We ran r2SCAN+rVV10 on LaSeBr [#14] and found that its formation energy per atom is -2.31 eV per atom.
When YRu3B2 [#191] is calculated with r2SCAN, the formation energy per atom is -0.51 eV per atom.
When LuTeCl [#63] is calculated with HSE06+D3, the formation energy per atom is -1.94 eV per atom.
When RaAuH2 [Cmcm] is calculated with r2SCAN, the formation energy per atom is -0.38 eV per atom.
When URh2B2C [#139] is calculated with r2SCAN, the formation energy per atom is -0.56 eV per atom.
When PbTeO3 [P41] is calculated with r2SCAN, the formation energy per atom is -1.22 eV per atom.
When LiSi2N3 [Cmc21] is calculated with rev-vdW-DF2, the formation energy per atom is -1.25 eV per atom.
We ran r2SCAN on PdPtS2 [#84] and found that its formation energy per atom is -0.49 eV per atom.
We ran r2SCAN+rVV10 on caesium platinide [#129] and found that its formation energy per atom is -0.07 eV per atom.
When hafnon (hafnium(IV) silicate) is calculated with r2SCAN, the formation energy per atom is -3.45 eV per atom. Experiment gives it a formation enthalpy of -2050.6 kJ/mol (hafnon (zircon structure), 298 K, drop solution calorimetry).
When ThNiGe [#216] is calculated with r2SCAN, the formation energy per atom is -0.75 eV per atom.
When Y3InSb4O16 [#3] is calculated with HSE06, the formation energy per atom is -2.12 eV per atom.
When L12 LiAu3 is calculated with PBEsol, the formation energy per atom is -0.36 eV per atom.
We ran r2SCAN on Cs2RbBiF6 [#14] and found that its formation energy per atom is -2.84 eV per atom.
When MgVPt [F-43m] is calculated with PBE, the formation energy per atom is -0.17 eV per atom.
When NaBi(IO3)4 [P21212] is calculated with r2SCAN+rVV10, the formation energy per atom is -0.71 eV per atom.
When YPaC2 [#166] is calculated with r2SCAN, the formation energy per atom is -0.58 eV per atom.
When rubidium auride [#63] is calculated with PBEsol, the formation energy per atom is -0.17 eV per atom.
We ran r2SCAN on Mg5Pd [#123] and found that its formation energy per atom is -0.24 eV per atom.
When LiNdTi2O6 [#57] is calculated with r2SCAN, the formation energy per atom is -3.31 eV per atom.
We ran rev-vdW-DF2 on bismuth monotelluride [#164] and found that its formation energy per atom is -0.19 eV per atom. Measurements on it find a formation enthalpy of -34 kJ/mol (298 K, EMF of concentration cells).
When CeRu3Si2 [P6/mmm] is calculated with r2SCAN, the formation energy per atom is -0.69 eV per atom.
We ran r2SCAN on Lu2NiSn6 [Cmmm] and found that its formation energy per atom is -0.39 eV per atom.
When GeAs2 [Pmc21] is calculated with optB86b-vdW, the formation energy per atom is -0.02 eV per atom.
When Hf7Zn [Fmm2] is calculated with r2SCAN, the formation energy per atom is 0.00 eV per atom.
When Ca4Cd3Bi [#123] is calculated with PBE, the formation energy per atom is -0.46 eV per atom.
We ran r2SCAN+rVV10 on Rb2(BF4)(HF2) [R3m] and found that its formation energy per atom is -2.89 eV per atom.
When TiCuSiAs [P4/nmm] is calculated with r2SCAN+rVV10, the formation energy per atom is -0.53 eV per atom.
When lithium metatitanate [#12] is calculated with HSE06, the formation energy per atom is -2.75 eV per atom. In experiments on Li2TiO3 (A), the formation enthalpy is -1670.7 kJ/mol (298 K).
We ran r2SCAN on Ti2InN [#194] and found that its formation energy per atom is -1.20 eV per atom.
We ran r2SCAN on Tb2CuO4 [#139] and found that its formation energy per atom is -2.98 eV per atom.
When portlandite (calcium dihydroxide) is calculated with r2SCAN+rVV10, the formation energy per atom is -2.05 eV per atom. As measured, it has a formation enthalpy of -985.2 kJ/mol (portlandite, 298.15 K).